Calculated properties

With r2SCAN, we obtain for neutral Nb on the Ni site (NbNi) in NiRhNb6 (#200) (32 atoms/cell) an average nearest-neighbor outward relaxation at the defect site of 0.039 Å and a largest displacement of a host atom of 0.040 Å.
With HSE06, we obtain for neutral interstitial B (B_i) in Ga6Sr (#123) (Ga-rich case, periodic cell with 28 atoms) (remark: doubtful: it includes the strain energy of another functional's geometry) a formation energy E_f of 3.5 eV.
Calculations on a neutral missing Al atom (VAl) (4-fold site) in Al2GaCa2 (#12) (30-site supercell, all Δμ = 0 relative to the elemental phases) with PBEsol+D3 (remark: doubtful: it includes the strain energy of another functional's geometry) yield a formation energy E_f of 1.4 eV.
With rVV10, we obtain for Cr6UP4 (#187) a mean density of states in a window of roughly ±0.4 eV centred on E_F of 1.222 states/eV per atom.
With LDA, we obtain for a two-dimensional (2D) nanosheet of MoNb2Se6 (#12) (2-layer) a theoretical electronic band gap of 0.0 eV.
Calculations on a (100) slab of FeYB (#129) (d_slab = 12.3 Å) with PBEsol+DMFT yield a long-time d-shell moment in the paramagnet (maximum over sites) of 0.457 μ_B, a max. d-shell μ_inst of 1.772 μ_B and a mass enhancement m*/m of 1.305.
Calculations on B19 AuTi martensite with AM05 yield a total magnetic moment per atom of 0.3 Bohr magnetons per atom.
Calculations on a neutral missing Cs atom (VCs) in BiNa2Cs (#166) (32-site supercell, all Δμ = 0 relative to the elemental phases) with r2SCAN yield a formation energy E_f of 1.5 eV.
Calculations on neutral interstitial Sc (Sc_i) in ordered Y3Sc0.5Al0.5N4 (#10) (32-site supercell, all Δμ = 0 relative to the elemental phases) with SOGGA (remark: doubtful: it includes the strain energy of another functional's geometry) yield a formation energy E_f of -0.2 eV.
With PBEsol, we obtain for a (001) slab of CoFe5Hf6 (#71) (d_slab = 13.2 Å) a total magnetic moment per atom of 0.1 Bohr magnetons per atom.
Calculations on the (100) surface of Zr4N3 (I4/mmm) (4.5 Å film) with HSE06 yield a mean density of states in a window of roughly ±0.2 eV centred on E_F of 0.300 states/eV per atom.
With WC, we obtain for a (010) slab of SnInPt2Ba (#11) (d_slab = 7.0 Å) a mean density of states in a window of roughly ±0.2 eV centred on E_F of 0.560 states/eV per atom.
Calculations on ordered Li2Te0.25S0.75 (#221) with r2SCAN yield a lattice parameter a of 5.897 Å.
Calculations on a Cd dopant on a Sb site (CdSb) (4-fold site) in Cu2LaSb2 (#67) (1-in-12 replacement) with r2SCAN-L yield a mean density of states in a window of roughly ±0.4 eV centred on E_F of 0.268 states/eV per atom.
With r2SCAN+rVV10, we obtain for Sn2PtIrMn2 (#115) (remark: doubtful) a total magnetic moment per atom of 1.3 Bohr magnetons per atom. In experiments on MnPt0.5Ir0.5Sn (alloy, cubic half-Heusler, F-43m), the saturation moment per atom is 0.9267 μB (5 K, SQUID-VSM isothermal magnetisation).
With HSE06, we obtain for an O dopant on a P site (OP) in Cu5AgP (#123) (1-in-4 replacement) a mean density of states in a window of roughly ±0.4 eV centred on E_F of 0.217 states/eV per atom.